Computed values

Task: estimate the DFT-PBE result for CuAu-type BiNa (P = 1.5 GPa).
Answer: calculated band gap E_g 0.0 eV
Experiment gives BiNa (P4/mmm) at ambient pressure a band gap of 0 eV (a metal, no gap).

Task: estimate the rev-vdW-DF2 result for MoSTe [R3m, No. 160] (under biaxial strain of +3.6% in the (0001) plane, other dimensions fixed).
Answer: total energy per atom referenced to zero strain 33.93 meV atom⁻¹ and average in-plane stress (σ_xx + σ_yy)/2 (tensile > 0) 6.483 GPa

Q: What does rev-vdW-DF2 give for HfSe8VZr2 [P3m1, No. 156] (fixed HfZr2VS8 cell)?
A: The net magnetization is 0.1 μB per atom.

Task: estimate the DFT (LDA) result for ordered Ta0.5Nb0.5P [Imm2, No. 44].
Answer: enthalpy of formation -1.1 eV atom⁻¹